Calculated properties

Formula & Space group & Case & Theory & Result & experiment \\
\hline
Ge2As2Te5 & P-3m1 & -2% biaxial strain in the (0001) plane & rev-vdW-DF2 & lattice constant a 4.070 Å; lattice constant c 17.03 Å; density 6.342 g/cm³; mean distance to the nearest neighbour 2.892 Å; shortest distance from Te to its first shell of neighbours 2.837 Å; longest distance from Te to its first shell of neighbours 3.014 Å & unstrained Ge2As2Te5 (trigonal, P-3m1): a = 4.084, c = 17.01 Å, density = 6.3 g/cm³ (X-ray density) \\
ordered GaP0.2As0.8 & R3m & +1% (0001) biaxial strain & r2SCAN & lattice constant a 4.016 Å; lattice constant c 48.48 Å; density 4.997 g/cm³; mean distance to the nearest neighbour 2.433 Å; shortest distance from Ga to its first shell of neighbours 2.365 Å; longest distance from Ga to its first shell of neighbours 2.459 Å & - \\
MoWTaP3 & P3m1 & - & PBEsol & lattice constant a 3.228 Å; lattice constant c 9.697 Å; density 10.51 g/cm³; mean distance to the nearest neighbour 2.456 Å & - \\
Al2Ga3InN6 & Pm & ε_[010] = -1%, uniaxial & r2SCAN & lattice constant a 5.586 Å; lattice constant b 3.175 Å; lattice constant c 7.895 Å; density 5.479 g/cm³; mean distance to the nearest neighbour 1.921 Å; shortest distance from Al to its first shell of neighbours 1.883 Å & - \\
ordered Sn0.25Si0.25Ge0.5 & R3m & ε_[0001] = -0.8%, uniaxial & PBE & lattice constant a 4.178 Å; lattice constant c 20.37 Å; density 4.724 g/cm³; mean distance to the nearest neighbour 2.484 Å; shortest distance from Ge to its first shell of neighbours 2.405 Å; longest distance from Ge to its first shell of neighbours 2.674 Å & - \\
BaMnGe & P4/nmm & -2.4% biaxial strain in the (001) plane & PBE & lattice constant a 4.225 Å; lattice constant c 9.815 Å; density 5.021 g/cm³; mean distance to the nearest neighbour 2.797 Å; shortest distance from Mn to its first shell of neighbours 2.535 Å; longest distance from Mn to its first shell of neighbours 2.535 Å & unstrained BaMnGe (P4/nmm): a = 4.521, c = 7.906 Å (diffraction) \\
AgLiSb2F12 & R-3m & at 2.5 GPa & PBEsol & lattice constant a 5.510 Å; lattice constant c 29.57 Å; density 3.757 g/cm³; mean distance to the nearest neighbour 1.931 Å; shortest distance from F to its first shell of neighbours 1.899 Å; longest distance from F to its first shell of neighbours 1.964 Å & - \\
InGa5Al2Se8 & P3m1 & +3% biaxial strain in the (0001) plane & PBE+D3(BJ) & lattice constant a 3.909 Å; lattice constant c 31.63 Å; density 4.560 g/cm³; mean distance to the nearest neighbour 2.518 Å; shortest distance from Ga to its first shell of neighbours 2.458 Å; longest distance from Ga to its first shell of neighbours 2.618 Å & - \\
InNi2Zr2Sc4 & Immm & - & PBE & lattice constant a 8.819 Å; lattice constant b 8.928 Å; lattice constant c 9.352 Å & - \\
Y3Ni7B2 & P63/mmc & - & PBE & lattice constant a 5.081 Å; lattice constant c 14.29 Å & a = 5.128, c = 14.343 Å (298 K) \\
ordered Hf0.5Zr0.5 & P-6m2 & - & PBE & lattice constant a 3.217 Å; lattice constant c 5.127 Å; density 9.748 g/cm³; mean distance to the nearest neighbour 3.165 Å & - \\
ZnSiSe3 & Cm & at 1 GPa & rVV10 & lattice constant a 14.53 Å; lattice constant b 3.608 Å; lattice constant c 9.089 Å; density 4.627 g/cm³; mean distance to the nearest neighbour 2.394 Å; shortest distance from Si to its first shell of neighbours 2.304 Å & - \\
SnO2 & P3121 & - & PBEsol & lattice constant a 5.233 Å; lattice constant c 6.259 Å; density 5.058 g/cm³; mean distance to the nearest neighbour 1.957 Å & SnO2 (cassiterite, P42/mnm): density = 6.99 g/cm³ (gem-quality mineral) \\
Ni8FeMn7 & Fmmm & ε_[100] = -0.5%, uniaxial & PBE & lattice constant a 5.640 Å; lattice constant b 11.34 Å; lattice constant c 12.33 Å; density 7.660 g/cm³; mean distance to the nearest neighbour 2.511 Å; shortest distance from Ni to its first shell of neighbours 2.503 Å & - \\
paraelectric LiNbO3 & R-3c & -0.5% biaxial strain in the (0001) plane & PBE & lattice constant a 5.196 Å; lattice constant c 13.83 Å; density 4.554 g/cm³; mean distance to the nearest neighbour 1.975 Å; shortest distance from Li to its first shell of neighbours 1.971 Å; longest distance from Li to its first shell of neighbours 1.971 Å & unstrained LiNbO3 (R-3c): a = 5.138, c = 13.499 Å (diffraction); unstrained LiNbO3 (trigonal, R3c): density = 4.64 g/cm³ (X-ray density) \\
Ba2SnTiO6 & Fm-3m & - & PBE & lattice constant a 8.198 Å; density 6.477 g/cm³; mean distance to the nearest neighbour 2.187 Å; shortest distance from O to its first shell of neighbours 1.996 Å; longest distance from O to its first shell of neighbours 2.103 Å & - \\